Simulation summary

AgAlSSe in Cc by HSE03 => computed smallest direct gap 2.344 eV
Si2CGe (11-20) in P3m1, 3.4 Å film by MS2 => computed smallest direct gap 0.150 eV
Na5Cl3Br2 in C2/m, (100) surface, 13.6 Å film by HSE06@PBE => computed smallest direct gap 5.637 eV
Ge2SbBiSe5 in P3m1, 2D sheet, 1 layer by HSE06 hybrid DFT => computed smallest direct gap 1.071 eV
ordered In0.25Ga0.75P in Cm by PBE0@PBE => computed smallest direct gap 2.711 eV
InAl2P2As in P3m1 by HSE06@PBE => computed smallest direct gap 2.468 eV
YAlO3 in R-3c, (11-20) surface, 10.5 Å film by DFT (PBE) => computed smallest direct gap 4.149 eV
HfGeTe4 (110) in Cmc21, 3.8 Å film by HSE06@PBE => computed smallest direct gap 1.886 eV
InAlO3 in P63/mmc, (10-10) surface, 11.3 Å film by HSE06@PBE => computed smallest direct gap 3.002 eV
scheelite-type CaMoO4 in I41/a, (001) surface, 11.3 Å film by DFT (PBE) => computed smallest direct gap 3.210 eV [experimental value: bulk CaMoO4 (tetragonal scheelite, I41/a): band gap = 4.5 eV (single crystal, optical absorption)]
Rh2O3 in R-3c, (0001) surface, 9.2 Å film by PBE0@PBE => computed smallest direct gap 2.469 eV [experimental value: bulk Rh2O3 (III, Pbca): band gap = 1.2 eV]
MgCd2SeTe2 in P3m1, (11-20) surface, 6.8 Å film by DFT (PBE) => computed smallest direct gap 1.764 eV